DFT results

CaSc2HfO6 (P4/mmm, tetragonal) by DFT-PBE => directionally averaged hole effective mass (harmonic mean) 1.010 m_e
Ba2ZrPbO6 (Fm-3m) by WC (remark: doubtful) => directionally averaged hole effective mass (harmonic mean) 1.248 m_e
LiCu3O2 (R-3m, rhombohedral) by DFT-PBE => directionally averaged hole effective mass (harmonic mean) 0.552 m_e
thortveitite-type In2Ge2O7 (C2/m, monoclinic), uniaxial [010] strain of +2% by rev-vdW-DF2 => directionally averaged hole effective mass (harmonic mean) 1.368 m_e
Li6SbBi (R-3m, rhombohedral), (0001) in-plane biaxial strain of +0.5% by DFT-PBEsol => directionally averaged hole effective mass (harmonic mean) 0.220 m_e, strain energy per atom 0.124 meV/atom, half-trace of the in-plane stress tensor (compression negative) 0.467 GPa
Ta2O5 (Cmmm, orthorhombic), (100) in-plane biaxial strain of +0.5% by r2SCAN+rVV10 => directionally averaged hole effective mass (harmonic mean) 2.125 m_e, strain energy per atom 0.980 meV/atom, half-trace of the in-plane stress tensor (compression negative) 2.547 GPa
LuScSi2O7 (C2, monoclinic) by DFT (r2SCAN) => directionally averaged hole effective mass (harmonic mean) 3.109 m_e
Zn8S5Se3 (P3m1), +2% uniaxial strain along [1-100] by DFT (r2SCAN) => directionally averaged hole effective mass (harmonic mean) 0.457 m_e, strain energy per atom 2.312 meV/atom, σ_uniaxial (tensile > 0) 1.805 GPa
Hf2GeSiO8 (I-4, tetragonal), uniaxial [100] strain of -3% by DFT-PBEsol => directionally averaged hole effective mass (harmonic mean) 1.284 m_e, strain energy per atom 8.937 meV/atom, σ_uniaxial (tensile > 0) -9.299 GPa
In2Ga3As3P2 (R3m) by MS2 => directionally averaged hole effective mass (harmonic mean) 0.148 m_e
GeSi2N4 (Pm, monoclinic), biaxially strained by +3% in the (001) plane, cell otherwise fixed by GFN1-xTB (tight binding) => directionally averaged hole effective mass (harmonic mean) 2.038 m_e, strain energy per atom 25.13 meV/atom, half-trace of the in-plane stress tensor (compression negative) 10.68 GPa
MgY2Te4 (P-6m2, hexagonal), biaxially strained by +2% in the (0001) plane, cell otherwise fixed by revPBE => directionally averaged hole effective mass (harmonic mean) 0.818 m_e, strain energy per atom 6.226 meV/atom, half-trace of the in-plane stress tensor (compression negative) 1.159 GPa
Zn3InGaO6 (R3m) by DFT-PBEsol => directionally averaged hole effective mass (harmonic mean) 0.909 m_e
InGaS3 (C2/m, monoclinic), (001) in-plane biaxial strain of +0.5% by DFT-PBEsol (remark: doubtful) => directionally averaged hole effective mass (harmonic mean) 0.978 m_e
Mo4SSe5Te2 (Pm, monoclinic), uniaxial [010] strain of -0.75% by PBE+D3(BJ) => directionally averaged hole effective mass (harmonic mean) 1.206 m_e, strain energy per atom 0.677 meV/atom, σ_uniaxial (tensile > 0) -1.288 GPa
Cd3S2Se (Cm, monoclinic), (100) in-plane biaxial strain of -0.75% by TPSS => directionally averaged hole effective mass (harmonic mean) 0.328 m_e
rock-salt AgBr (Fm-3m, cubic), biaxially strained by +1% in the (111) plane, cell otherwise fixed by DFT-PBEsol (remark: doubtful) => directionally averaged hole effective mass (harmonic mean) 0.512 m_e; vs expt.: unstrained AgBr (Fm-3m): hole mass = 0.79 m_e (single crystal, polaron mass; one of two values from band anisotropy, cyclotron resonance)
Pb3Hf2SnO9 (Cm, monoclinic) by revPBE (remark: doubtful) => directionally averaged hole effective mass (harmonic mean) 0.926 m_e
LuYAl2O6 (Imm2) by DFT-PBEsol => directionally averaged hole effective mass (harmonic mean) 1.025 m_e, Hill shear modulus 102.3 GPa, E_Hill 262.2 GPa, Poisson's ratio (Voigt–Reuss–Hill average) 0.281, polycrystalline longitudinal sound velocity 6.995 km s⁻¹
ordered In0.75Ga0.25P (P-43m, cubic), (001) in-plane biaxial strain of -3% by DFT-PBEsol => directionally averaged hole effective mass (harmonic mean) 0.162 m_e, strain energy per atom 14.29 meV/atom, half-trace of the in-plane stress tensor (compression negative) -3.255 GPa
ordered Mg0.8Zn0.2O (I4/m, tetragonal) by revPBE (remark: doubtful) => directionally averaged hole effective mass (harmonic mean) 2.801 m_e
cubic perovskite SrTiO3, uniaxial [110] strain of +1.2% by DFT (r2SCAN) => directionally averaged hole effective mass (harmonic mean) 1.150 m_e
B12PbSn (P4/mmm, tetragonal), external pressure of 12 GPa by PW91 (remark: doubtful) => directionally averaged hole effective mass (harmonic mean) 0.400 m_e
3C-GaP, (110) in-plane biaxial strain of +2% by revPBE => directionally averaged hole effective mass (harmonic mean) 0.215 m_e; vs expt.: unstrained GaP (F-43m): hole mass = 0.5 m_e (mean value)
marcasite FeS2 (Pnnm), +0.8% uniaxial strain along [001] by DFT-PBE (remark: doubtful) => directionally averaged hole effective mass (harmonic mean) 0.942 m_e
Mg2HfZrO6 (P4/mmm, tetragonal) by revPBE (remark: doubtful) => directionally averaged hole effective mass (harmonic mean) 1.667 m_e
ZrSiC2 (P3m1, trigonal) by DFT-PBEsol => directionally averaged hole effective mass (harmonic mean) 0.553 m_e
TlI, two-dimensional structure, in-plane εxx = εyy = +0.5% by WC => directionally averaged hole effective mass (harmonic mean) 0.349 m_e
TiGeSi2O8 (P3m1, trigonal) by PBEsol+U (remark: doubtful) => directionally averaged hole effective mass (harmonic mean) 1.905 m_e
LiNbO3 (C2/m, monoclinic), uniaxial [010] strain of +0.5% by DFT-PBEsol => directionally averaged hole effective mass (harmonic mean) 1.495 m_e, strain energy per atom 0.134 meV/atom, σ_uniaxial (tensile > 0) 0.769 GPa
Ge3Si3N8 (R3), +1.6% biaxial strain in the (0001) plane by DFT (r2SCAN) => directionally averaged hole effective mass (harmonic mean) 1.345 m_e
K2MnS2 (Ibam, orthorhombic), uniaxial [100] strain of +0.8% by DFT-PBEsol => directionally averaged hole effective mass (harmonic mean) 0.922 m_e, largest local spin magnetic moment μ_spin 4.058 Bohr magnetons, strain energy per atom 0.040 meV/atom, σ_uniaxial (tensile > 0) 0.179 GPa; vs expt.: unstrained K2MnS2 (orthorhombic K2MnS2 type, Ibam): ordered moment = 2.279 μB (single crystal, for Mn, 4 K, single-crystal neutron diffraction)